Calculated properties

compound & symmetry & system & functional & result & measured \\
\hline
Rb3Bi2SbTe6 & C2/m & - & r²SCAN shifted to the HSE06 gap+SOC & calculated excess of the optical onset over the energy gap 0.23 eV; direct absorption onset at α = 10 μm⁻¹ 1.39 eV; linear absorption coefficient (direct transitions, 589 nm) 29 per μm; ideal solar cell efficiency η (thickness L = 0.5 μm, direct absorption) 23.6 % & - \\
K3ScU2O9 & P-3m1 & - & r²SCAN shifted to the HSE06 gap & n$_{∞}$ 2.04; clamped-ion dielectric permittivity ε(∞) 4.15; n at 589 nm 2.10; Δn (long-wavelength limit) 0.013; birefringence at a wavelength of 589 nm 0.016; Abbe no. 22 & - \\
AtCd$_{2}$Sb & I$\bar{4}$2d, no. 122 & - & r²SCAN+rVV10 & V$_{zz}$(Cd) -20.3 ×10²¹ V/m²; EFG asymmetry parameter η at the Cd site 0.33; V$_{zz}$(Sb) 0.51 ×10²¹ V/m²; EFG asymmetry parameter η at the Sb site 0.00; magnitude of the Sb quadrupole coupling constant 6.66 MHz; highest nuclear quadrupole resonance frequency of antimony 2.00 MHz & - \\
Cu2InGaSe4 & I-42m & - & r2SCAN & average Bader charge of Cu 0.41 e; average Bader charge of In 1.12 e; average Bader charge of Ga 1.05 e; average Bader charge of Se -0.75 e & - \\
B$_{2}$Eu$_{2}$O$_{6}$Zn & C2/m, no. 12 & 151Eu Mössbauer parameters & r2SCAN & europium isomer shift referenced to EuF$_{3}$ -13.7 mm/s; Eu Mössbauer quadrupole coupling constant e²qQ 10.49 mm/s; V$_{zz}$(Eu) 8.35 ×10²¹ V/m²; EFG asymmetry parameter η at the Eu site 0.33 & - \\
HfRb$_{3}$Se$_{8}$Y$_{3}$ & R$\bar{3}$m, no. 166 & - & r²SCAN+rVV10 & conduction-band effective mass 0.63 mₑ & - \\
Bi$_{2}$Cl$_{9}$Cs$_{2}$K & P321, no. 150 & - & r²SCAN+rVV10 & magnitude of the K quadrupole coupling constant 1.25 MHz; highest nuclear quadrupole resonance frequency of potassium 0.626 MHz; V$_{zz}$(Bi) -5.96 ×10²¹ V/m²; EFG asymmetry parameter η at the Bi site 0.00; magnitude of the Bi quadrupole coupling constant 60.8 MHz; highest nuclear quadrupole resonance frequency of bismuth 10.1 MHz & - \\
As$_{2}$BaMoO$_{8}$ & P$\bar{3}$, no. 147 & - & r²SCAN+U & average Bader charge of Ba 1.70 e; average Bader charge of Mo 2.48 e; average Bader charge of As 2.82 e; average Bader charge of O -1.23 e & - \\
Br$_{5}$Cl$_{2}$K$_{3}$Mn$_{2}$ & I4/mmm, no. 139 & - & r²SCAN+U+rVV10 & m* of holes parallel to the (001) plane 5.1 mₑ; effective mass of holes in the c direction 6.7 mₑ & - \\
CuSn$_{3}$Y & Pbcm, no. 57 & - & r2SCAN & average Bader charge of Y 1.55 e; average Bader charge of Cu -0.39 e; average Bader charge of Sn -0.39 e & - \\
Ir$_{5}$V$_{4}$W & P4/mmm, no. 123 & - & r2SCAN & calculated E$_{gap}$ 0.0 eV & - \\
C$_{13}$H$_{10}$BrNO$_{2}$ & P$\bar{1}$, no. 2 & - & r²SCAN+rVV10 & E above hull 234 meV atom⁻¹; cohesive energy E$_{c}$ 5.18 eV atom⁻¹; mass density 1.77 g cm⁻³ & - \\
MgHf6Rh5 & Immm & - & r2SCAN & imaginary part of the interband dielectric function at 0.5 eV 127; imaginary part of the interband dielectric function at 0.75 eV 67; imaginary part of the interband dielectric function at 1 eV 39; imaginary part of the interband dielectric function at 1.25 eV 28; imaginary part of the interband dielectric function at 1.5 eV 20; imaginary part of the interband dielectric function at 2 eV 13 & - \\
MnO$_{5}$Sr$_{2}$Ti & Ima2, no. 46 & - & r²SCAN+U & bulk modulus K 120 GPa & - \\
In$_{2}$Pd$_{3}$Sc$_{2}$ & R$\bar{3}$m, no. 166 & - & r2SCAN & abs. cross section per particle volume (small sphere in water, 400–700 nm) 17 μm²/μm³; abs. cross section per particle volume (small sphere in water, 700–1350 nm) 5.4 μm²/μm³ & - \\
PdPrSn & P$\bar{6}$2m, no. 189 & - & r2SCAN & volume 23 A^3/atom & PdPrSn (Pnma): volume 23.26 Å³/atom (diffraction) \\